Computed values

When Lu5Sn3 (P63/mcm) is calculated with DFT (LDA), the cell volume per atom is 24.5 Å³ per atom.
When monoclinic Li1 O8 W2 Yb1 (P2/c) is calculated with DFT (LDA), the computed band gap Eg is 0.00 eV.
We ran revPBE on L12 trinickel silicide and found that its cell volume per atom is 11.0 Å³ per atom.
When NaInTe2 (I4/mcm) (on the r2SCAN+rVV10 structure) is calculated with DD-r2SCANH with spin-orbit coupling, the computed minimum vertical gap between the valence and conduction bands is 1.73 eV.
We ran optB88-vdW on orthorhombic beryllium aluminate (Pnma) and found that its a is 9.471 Å, its unit-cell parameter b is 5.514 Å and its lattice constant c is 4.453 Å. Experiment gives it a = 9.404, b = 5.476, c = 4.427 Å (diffraction, on the paper's own axes).
We ran OFR2 on RuSe2 (Pa-3) and found that its a is 5.938 Å. Measurements on RuSe2 (Pa-3) find a = 5.934 Å (diffraction).
We ran BEEF-vdW on Nb2AlC MAX phase (P6_3/mmc) and found that its C33 is 297 GPa, its C44 is 141 GPa and its C66 is 109 GPa.
When cubic YIG (Ia-3d) is calculated with r2SCAN+U, the heat of formation is -2.58 eV atom⁻¹. In the lab, it shows a formation enthalpy of -4980 kJ/mol (cubic garnet, powder, 298 K, oxide melt drop solution calorimetry).